Calculated properties

Sn4GeCSi10 [Pm] | DFT (PBE) | mean distance from Ge to its 4 nearest neighbours: 2.539 Å | mean distance from C to its 4 nearest neighbours: 2.217 Å
rock-salt lithium iodide | DFT (PBEsol) | volume: 25.7 Å³ per atom [experiment: volume = 27.00 Å³/atom (diffraction)]
ordered W0.5Mo0.5SeS [P3m1] | LDA+SOC | bulk modulus: 59 GPa
InGaS3 (11-20) [R3c], thickness t = 12.9 Å | DFT (PBE) | ionization potential: 6.32 eV
NbWGeSi3 [Pm], neutral Ge on the Si site (Ge_Si) (next to 4 Ge, 3 Nb, 1 Si and 2 W), 24-atom cell, chemical potentials of the pure elements | PET-OMat-S (machine-learned potential) | defect formation energy: 0.45 eV
ordered Cs0.5Rb0.5Cl (10-10) [P-3m1], thickness t = 16.0 Å | r2SCAN meta-GGA | electron affinity: 1.31 eV
Zr2N (001) [P42/mnm], thickness t = 6.5 Å | PET-OMat-S (machine-learned potential) | surface energy: 2.01 J/m²
Ti2SnN3Br [P4/mmm] | DFT (PBEsol) | bulk modulus: 168 GPa